DFT results

We ran PET-MAD-S 1.6 (machine-learned potential) on alpha-MgH$_2$ and found that its volume is 10.0 Å³/atom. In experiments on it, the volume is 10.27 Å³/atom (diffraction).

We ran rigid-ion Morse (force field) on rutile SnO2 (space group P42/mnm) (at 4 GPa) and found that its volume is 11.8 Å³/atom. Measurements on SnO2 (P42/mnm) at ambient pressure find a volume of 11.92 Å³/atom (diffraction).

We ran PET-OMAD-S (machine-learned potential) on CuAu-ordered Ga2PAs (space group P-4m2) (-2% biaxial strain in the (001) plane) and found that its volume is 20.9 Å³/atom.

When kotulskite (PdTe) is calculated with DFT-PBEsol, the volume is 21.0 Å³/atom. Measurements on it find a volume of 21.17 Å³/atom (diffraction).